* Nb2Ti2HfN5 [R-3m], -1.2% strain applied along the [11-20] axis: PET-MAD-S 1.6 (machine-learned potential) strain energy 1.240 meV per atom, stress along the uniaxial loading direction (positive for tension) -3.111 GPa
* SmCo4B [P6/mmm]: PBE unit-cell edge length a 5.065 Å, c-axis lattice parameter 6.820 Å; vs experiment: a = 5.077 Å (CeCo4B type, 298 K)
* cubic barium zirconate, input structure in space group P4mm: PBE (remark: doubtful) ε(0) 66; vs experiment: static permittivity 36 (cubic perovskite, ceramic, 300 K, dielectric spectroscopy)
* ZnTa2O6 (zinc tantalate) [C2/m]: PBEsol unit-cell edge length a 9.824 Å, b-axis length 3.778 Å, c-axis lattice parameter 6.500 Å, density ρ 7.917 g/cm3, mean nearest-neighbour distance 1.879 Å, conventional unit cell angle β 114.5 deg
* AgBePt2 [Fm-3m]: SevenNet-0 (machine-learned potential) ΔH_f -0.1 eV per atom
* M'-yttrium tantalate, under biaxial strain of -0.5% in the (100) plane: AM05 average volume per atom 12 Å3/atom; vs experiment: unstrained YTaO4 (P2/c): volume 12.22 Å³/atom (diffraction)
* Na5In3O4 [Pmm2]: SevenNet-l3i5 (machine-learned potential) ΔH_f -1.0 eV per atom
* Li3Bi (lithium bismuthide) [P63/mmc], -2.4% strain applied along the [0001] axis: PET-OMat-S (machine-learned potential) strain energy 2.691 meV per atom, stress along the uniaxial loading direction (positive for tension) -1.764 GPa
* YNbO4 (yttrium niobate) [I-4m2], +2% strain applied along the [110] axis: MACE-MPA-0 (machine-learned potential) average volume per atom 15 Å3/atom; vs experiment: unstrained YNbO4 (C2/c): volume 12.36 Å³/atom (diffraction)
* TiO2 (titanium dioxide) [P3121], +1% strain applied along the [0001] axis: PBE strain averaged over the two transverse directions -0.428 %
* HfO2 (hafnium oxide) [P42/mnm], cell parameters taken from VO2: vdW-DF2 calculated E_g 4.0 eV; vs experiment: unstrained HfO2 (phase not stated): band gap 5.78 eV
* ScInO3 [Cm]: mBJ m_e* 0.44 m0
* ZnMg2O3 [P-3m1]: PBE average volume per atom 10 Å3/atom
* Al4GaP4Sb [Cm], -3% biaxial strain in the (001) plane: PET-OMAD-S (machine-learned potential) strain energy 14.05 meV per atom, mean in-plane stress σ_∥ (positive = tensile) -3.562 GPa
* BiNb6Sb [Pm-3]: PET-MAD-S 1.6 (machine-learned potential) lowest ω_opt(Γ) (< 0 if imaginary) 89.35 1/cm
* TaGe [F-43m]: r2SCAN average volume per atom 25 Å3/atom
* Sr3V2O8 (strontium orthovanadate) [R-3m], under uniaxial strain of +2.4% in the [0001] direction, other dimensions fixed: LDA ⟨ε_∞⟩ 3.878, mean long-wavelength refractive index 1.969, optical anisotropy Δn (n_e − n_o) 0.009
* MoWSeTe2S [P3m1], biaxially strained by +1.5% in the (0001) plane, cell otherwise fixed: rev-vdW-DF2 mean nearest-neighbour distance 2.585 Å, shortest Se–neighbor distance in the first coordination shell 2.564 Å, d_max from Se to its first coordination shell 2.564 Å
* MgLa2TiO6 [P21/c], -1.6% uniaxial strain along [100]: LDA calculated minimum vertical band gap 3.371 eV
* FeCoMn4O8 [F-43m]: PBE+U largest on-site spin moment 4.190 μB
* ordered InAs0.75P0.25 [P-43m]: GFN1-xTB (tight binding) average volume per atom 28 Å3/atom
* PbSiCl6 [P312], +0.75% shear strain between [11-20] and [0001]: PBE+D3(BJ) mean nearest-neighbour distance 2.319 Å, shortest Pb–neighbor distance in the first coordination shell 2.884 Å, d_max from Pb to its first coordination shell 2.886 Å
* NbTi3ZrN5 [I4mm], under biaxial strain of -1.2% in the (001) plane: LAK electronic DOS in a window of about ±0.2 eV centered on the Fermi energy 0.351 states/eV per atom
* Al3P2As [C222], under biaxial strain of +2.4% in the (001) plane: PBEsol average volume per atom 22 Å3/atom